DFT results

DFT (r2SCAN) predicts that dicesium disulfide (Cs₂S₂) in Immm, no. 71 has a magnetization M of 0.0 Bohr magnetons per atom.
hybrid DFT (HSE06) predicts that sodium thallium indium fluoride (NaTl₂InF₆) in Fm-3m, no. 225 has a magnetization M of 0.0 Bohr magnetons per atom.
GW (G0W0@r²SCAN) predicts that Na6MgO4 in P63mc has a calculated band gap of 5.0 eV.
DFT (r2SCAN) gives tantalum nickel selenide (Ta₂Ni₃Se₈) in Pbam, no. 55 a magnetization M of 0.0 Bohr magnetons per atom.
r²SCAN+rVV10 predicts that Zr₃C₂Bi₂ in R-3m, no. 166 has an enthalpy of formation of -0.8 eV per atom.
hybrid DFT (HSE06) predicts that NaLiTeO₄ in Pmc2₁, no. 26 has a calculated minimum direct band gap of 3.64 eV.
DFT (r2SCAN) gives cesium potassium phosphide (CsKP₃) in Fmmm, no. 69 a hole effective mass in the heaviest direction of 1.151 m₀, a splitting between the top two valence bands at the VBM of 0.86 eV and an electron Fermi surface complexity factor of 4.0.
DFT (r2SCAN) gives the Ra-Au compound RaAu in P6₃/mmc, no. 194 an enthalpy of formation of -0.7 eV per atom.
r²SCAN+rVV10 predicts that mercury scandium oxide (HgScO₂) in R-3m, no. 166 has a volume of 15 A^3/atom.
PET-OMAD, harmonic (on a structure that the potential relaxed and DFT didn't) predicts that barium zinc arsenide (Ba₂ZnAs₂) in Ibam, no. 72 (element: Ba) has a frequency of the softest zone-centre optic mode with a machine-learning interatomic potential (negative when imaginary) of 62 1/cm, an ω_max(Γ) (MLIP, no LO-TO splitting) of 194 1/cm, a lowest phonon frequency at cell-doubling wavevectors from a machine-learning potential (negative if imaginary) of 27 1/cm, an imaginary soft-mode frequency from an ML potential (most negative value, 0 if none) of 0 1/cm, a maximum phonon frequency (machine-learning potential) of 201 1/cm and a MLIP-predicted mean phonon wavenumber of 107 1/cm.
DFT (r2SCAN) gives strontium calcium titanium oxide (SrCaTiO₄) in I4mm, no. 107 (remark: or more) an electron effective mass in the heaviest direction of 50 m₀.
hybrid DFT (HSE06) predicts that Li₂ZnSiTe₄ in I-42m, no. 121 has a calculated band gap of 1.8 eV.
hybrid DFT (HSE06) gives K2NiF4-type cesium tetrachlorocadmate in I4/mmm, no. 139 a calculated band gap of 4.5 eV. Experiment gives Cs2CdCl4 (Ruddlesden-Popper n=1, I4/mmm) an optical gap of 4.91 eV (nanostructure, 11 nm, diffuse reflectance UV-vis).
DD-r²SCANH predicts that lithium metasilicate (Li₂SiO₃) in Cmc2₁, no. 36 has a DD-r2SCANH minimum direct gap minus fundamental gap of 0.35 eV.
r²SCAN+D4, averaged at 300 K predicts that AgNO₃·H₂O in P1, no. 1 has a ⟨m_h*⟩ of 2.08 m₀.
DD-RSH-CAM with spin-orbit coupling gives cesium yttrium telluride (CsYTe₂) in R-3m, no. 166 a calculated excess of the smallest direct bandgap over the fundamental bandgap at the DD-RSH-CAM level of 0.50 eV.
DFT (r2SCAN) predicts that lanthanum tantalum oxynitride (LaTaON₂) in C2, no. 5 has a decomposition energy ΔE_d (compound minus competing phases) of 24 meV atom⁻¹.
DFT (r2SCAN) gives the Mg-Pt-Al compound MgPtAl₂ in Cmcm, no. 63 an energy width of the hyperbolic regime of 0.00 eV, a chroma C* of 10, a CIE 1976 lightness (L*) of 79, a CIELAB red–green component of 7, a CIE b* of 7 and a lowest principal plasma energy of 4.38 eV.
DFT (r2SCAN) predicts that NaLi(NO₃)₂ in R-3, no. 148 has a mass per unit volume of 2.39 g/cm^3, a decomposition energy ΔE_d (compound minus competing phases) of 1 meV atom⁻¹ and a cohesive energy per atom of 3.94 eV per atom.
DFT (r2SCAN) gives calcium copper sulfide (CaCu₂S₂) in P-3m1, no. 164 a volume of 17 A^3/atom.
DFT (r2SCAN) gives hafnium beryllium silicide (HfBeSi) in P6₃/mmc, no. 194 an enthalpy of formation of -0.7 eV per atom.
DFT (r2SCAN) predicts that Hf3Tc3GaGe2 in P-62m has a volume of 16 A^3/atom.
hybrid DFT (HSE06) predicts that CaTeO3 in Pnma has a calculated minimum direct band gap of 4.80 eV and a mass per unit volume of 4.71 g/cm^3.
r²SCAN+rVV10 gives Ba2Sn in Pnma a DOS effective mass of electrons m_de of 0.34 m₀, an effective electron mass m_n* in the direction of lowest mass of 0.17 m₀, an electron effective mass in the heaviest direction of 0.69 m₀, an energy of the next band above the CBM at the same k-point, relative to the CBM of 0.60 eV, a hole density-of-states effective mass of 0.58 m₀ and a smallest principal effective mass of holes of 0.17 m₀.
DFT-PBE predicts that sodium lithium barium antimonide (NaLiBa₂Sb₂) in Pmmn, no. 59 has a volume of 34 A^3/atom.
a fit to the RPA's screening (on r²SCAN's bands) predicts that lithium silver iodide (LiAgI₂) in P-4m2, no. 115 has an inverse screening radius of 1.15 Å⁻¹.
hybrid DFT (HSE06) predicts that ilmenite CdSnO3 in R-3 has a calculated band gap of 2.8 eV. Experimentally, it has a band gap of 3.07 eV (ilmenite).
DFT (r2SCAN) gives YB3O6 in P63/m a volume of 15 A^3/atom.
DFT (r2SCAN) gives the Mg-Cu-Hg compound Mg₅CuHg₃ in I4mm, no. 107 a volume of 20 A^3/atom.
DFT (r2SCAN) predicts that ferroelectric perovskite cadmium titanate in Pna2₁, no. 33 has an enthalpy of formation of -2.5 eV per atom. In the lab, CdTiO3 (R-3) shows a formation enthalpy of -1231 kJ/mol, or -2.551 eV/atom (298 K, Barin's thermochemical tables).
r²SCAN+rVV10, averaged at 300 K predicts that the Sc-Nb-Ir-Bi compound ScNbIr₂Bi₂ in I-42d, no. 122 has a ⟨m_h*⟩ of 1.14 m₀.
r²SCAN+rVV10 predicts that orthorhombic silicon diselenide in Ibam, no. 72 has an electron band mass of 0.69 m₀.